Q: What does rigid-ion Morse (force field) give for h-magnesium oxide (space group P6$_{3}$/mmc, no. 194) (initialized in the wurtzite phase)?
A: The energy difference ΔE with respect to the P63/mmc phase is 0.00 meV atom⁻¹.

Q: What does MACE-MPA-0 (machine-learned potential) give for tetragonal Mn$_{2}$CsB$_{2}$ (space group I4/mmm, no. 139)?
A: The formation energy is 0.30 eV atom⁻¹.

Q: What does HSE06@PBE give for monoclinic ZnMgO$_{2}$ (space group Cm, no. 8) ((010) in-plane biaxial strain of +2%, no out-of-plane cell relaxation)?
A: The theoretical direct gap E$_{g}$,dir is 3.409 eV.
In the lab, ZnMgO2 (alloy, P63mc) shows a band gap of 4.5 eV (film).

Task: estimate the DFT-PBE result for a 2D sheet of BN (boron nitride).
Answer: frequency of the lowest Γ-point optical mode (negative values denote imaginary frequencies) 798.0 cm^-1

Q: What does DFT-PBEsol give for α-Sn (space group Fd-3m) (remark: without LO-TO splitting)?
A: The highest-frequency Γ mode without LO–TO splitting is 185 cm^-1.
In the lab, Sn (alpha (diamond cubic), Fd-3m) shows a highest zone-centre phonon of 196.7 cm⁻¹ (film, 300 K, Raman mapping).

Task: estimate the DFT-PBEsol result for Cd2In (space group I4/mmm).
Answer: atomic volume 23.0 Å^3/atom

Task: estimate the DFT-PBE result for hexagonal VTa$_{3}$C$_{2}$ (space group P6$_{3}$/mmc, no. 194).
Answer: magnetization M 0.18 μB per atom

Task: estimate the r²SCAN+D4 result for Mg3Al2O6 (space group R3m) (-1.6% biaxial strain in the (0001) plane).
Answer: m$_{e}$* 0.38 mₑ

Q: What does DFT (r2SCAN) give for orthorhombic Nb$_{2}$RbO$_{5}$ (space group Cmmm, no. 65) ((001) in-plane biaxial strain of -2.25%, no out-of-plane cell relaxation)?
A: The average nearest-neighbor distance is 2.085 Å, the distance from niobium to the closest atom in its first coordination shell is 1.957 Å and the longest Nb–neighbour distance in the first coordination sphere is 2.127 Å.

Q: What does DFT (r2SCAN) give for monoclinic WTa$_{5}$N$_{3}$ (space group Cm, no. 8) (-3% isotropic strain within the (100) plane)?
A: The a-axis length is 5.399 Å, the b-axis length is 8.835 Å, the lattice parameter c is 4.788 Å, the crystal density is 16.44 g/cc, the average nearest-neighbor distance is 2.099 Å and the distance from nitrogen to the closest atom in its first coordination shell is 2.089 Å.

Task: estimate the CHGNet 0.3.0 (machine-learned potential) result for rhombohedral Zn$_{2}$Cd$_{2}$HgS$_{5}$ (space group R3m, no. 160) ((0001) in-plane biaxial strain of +3%, no out-of-plane cell relaxation).
Answer: E$_{strained}$ − E$_{unstrained}$ 11.95 meV atom⁻¹ and average of the two in-plane principal stresses (tension taken as positive) 2.508 GPa

Q: What does MACE-MPA-0 (machine-learned potential) give for monoclinic As$_{2}$Sb$_{2}$Se$_{3}$Te$_{3}$ (space group C2/m, no. 12)?
A: The atomic volume is 30.6 Å^3/atom.

Q: What does GFN1-xTB (tight binding) give for orthorhombic SiGeC$_{14}$ (space group Imm2, no. 44)?
A: The atomic volume is 7.1 Å^3/atom.

Q: What does rSCAN give for hexagonal SnCu$_{2}$Ag (space group P-6m2, no. 187)?
A: The density of states N(E) averaged over approximately E$_{F}$ ± 0.2 eV is 0.395 states/eV per atom and the Fermi-surface average of v$_{F}$ is 9.920 10⁵ m/s.

Q: What does SevenNet-0 (machine-learned potential) give for ZrSe2 (space group P63/mmc) (remark: doubtful: it includes the strain energy of another functional's geometry)?
A: The energy difference ΔE with respect to the P42/nmc phase is -85.63 meV atom⁻¹.

Q: What does SevenNet-l3i5+D3(BJ) (machine-learned potential) give for Ga8Se5S3 (space group Cm) (-3.6% biaxial strain in the (100) plane)?
A: The E$_{strained}$ − E$_{unstrained}$ is 26.08 meV atom⁻¹ and the average of the two in-plane principal stresses (tension taken as positive) is -5.212 GPa.

Task: estimate the DFT (r2SCAN) result for rhombohedral TiSc$_{2}$PbO$_{6}$ (space group R32, no. 155).
Answer: crystal density 5.713 g/cc, average nearest-neighbor distance 1.975 Å, a-axis length 5.584 Å, lattice parameter c 14.24 Å and mean bond length between the Pb site and its 3 nearest neighbours 2.377 Å

Task: estimate the PET-OMAD-S (machine-learned potential) result for chalcopyrite ZnSiSb$_{2}$.
Answer: formation energy 0.05 eV atom⁻¹

Task: estimate the DFT-PBE result for cubic HgCu$_{2}$Zr (space group Fm-3m, no. 225).
Answer: density of states N(E) averaged over approximately E$_{F}$ ± 0.2 eV 0.344 states/eV per atom, Fermi-surface average of v$_{F}$ 5.567 10⁵ m/s, Hill-averaged shear modulus G$_{H}$ 48.34 GPa, aggregate Young's modulus Y (VRH) 128.1 GPa, elastic stiffness coefficient c$_{11}$ 156.4 GPa and elastic stiffness coefficient c$_{12}$ 105.2 GPa

Task: estimate the DFT-PBEsol result for ThGa (space group Pnma).
Answer: density of states N(E) averaged over approximately E$_{F}$ ± 0.4 eV 0.882 states/eV per atom

Task: estimate the DFT (LDA) result for B1 cadmium oxide.
Answer: bulk modulus B$_{0}$ 163 GPa
As measured, it has a bulk modulus of 148 GPa (halite, static compression).

Q: What does WC give for orthorhombic SnGeO$_{4}$ (space group Cmmm, no. 65) (-1% isotropic strain within the (001) plane)?
A: The theoretical bandgap energy is 1.02 eV.

Task: estimate the DFT-PBEsol result for orthorhombic Ti$_{2}$PbBaO$_{6}$ (space group Amm2, no. 38) (at the lattice parameters of BaPbSn$_{2}$O$_{6}$).
Answer: average nearest-neighbor distance 2.023 Å and mean bond length between the Ti site and its 6 nearest neighbours 2.069 Å

Task: estimate the DFT-PBE result for rhombohedral TaTiC$_{2}$ (space group R3m, no. 160).
Answer: formation energy -0.20 eV atom⁻¹

Task: estimate the RPBE result for monoclinic Co$_{7}$PtGe$_{7}$Si (space group Cm, no. 8).
Answer: density of states N(E) averaged over approximately E$_{F}$ ± 0.4 eV 0.569 states/eV per atom

Task: estimate the DFT (r2SCAN) result for hexagonal HfIn$_{2}$CdO$_{6}$ (space group P-6m2, no. 187).
Answer: density of states N(E) averaged over approximately E$_{F}$ ± 0.2 eV 0.103 states/eV per atom

Q: What does PET-OMAD-S (machine-learned potential) give for Li5Cl4Br (space group Immm) (at 7.5 GPa)?
A: The atomic volume is 14.5 Å^3/atom.

Q: What does DFT-PBE give for orthorhombic NbPb$_{2}$ScO$_{6}$ (space group Pmm2, no. 25) (shear strain of +1.5% between the [010] and [001] directions) (remark: doubtful: the cells may differ in a second way, such as a distortion that only some of them made, so their differences needn't come from the stated change)?
A: The theoretical direct gap E$_{g}$,dir is 2.452 eV.
Measurements on unstrained NbPb2ScO6 (alloy, Pm-3m) find a band gap of 3.2 eV (optical absorption edge).

Q: What does DFT (LDA) give for AlSb (aluminum antimonide) (remark: without LO-TO splitting)?
A: The highest-frequency Γ mode without LO–TO splitting is 322 cm^-1.
Measurements on AlSb (F-43m) find a highest zone-centre phonon of 319 cm⁻¹ (infrared reststrahlen reflectivity).

Task: estimate the DFT (LDA) result for rhombohedral Cu$_{3}$LiO$_{2}$ (space group R-3m, no. 166).
Answer: formation energy -0.90 eV atom⁻¹

Task: estimate the optB88-vdW result for orthorhombic Ni$_{3}$Hf$_{2}$Si$_{4}$ (space group Cmce, no. 64) (+2% isotropic strain within the (001) plane).
Answer: atomic volume 14.0 Å^3/atom

Q: What does revTPSS give for rutile niobium dioxide?
A: The density of states N(E) averaged over approximately E$_{F}$ ± 0.2 eV is 0.486 states/eV per atom.